Calculated properties

At the hybrid DFT (HSE06) level, tetragonal BaLa2CdS5 (I4/mcm) shows a theoretical minimum vertical band gap of 2.064 eV. According to hybrid DFT (HSE06), NaSrHfNbO6 (F-43m) has a theoretical minimum vertical band gap of 4.008 eV. At the DFT (r2SCAN) level, orthorhombic C2HgN2O2 (Cmce) shows a theoretical minimum vertical band gap of 4.040 eV. When it is measured, the optical gap is 4.4 eV (optical measurement). According to DFT (r2SCAN), orthorhombic SrHgF4 (Cmcm) has a theoretical minimum vertical band gap of 2.102 eV. According to hybrid DFT (HSE06), orthorhombic GeSe2 (germanium diselenide) (Fdd2) (+5.4% shear, axes [100] and [010]) has a theoretical minimum vertical band gap of 2.503 eV. In the lab, unstrained GeSe2 (P21/c) shows a band gap of 2.5 eV (crystalline). According to DFT (LDA), Sn3GeO8 (Immm) (-0.8% biaxial strain in the (001) plane) has a theoretical minimum vertical band gap of 0.995 eV. According to DFT (r2SCAN), RbLi2BrCl2 (Immm) (+1.6% uniaxial strain along [010]) has a theoretical minimum vertical band gap of 5.591 eV. At the DFT-PBEsol level, LiO4Cl (P42/nmc) shows a theoretical minimum vertical band gap of 5.510 eV.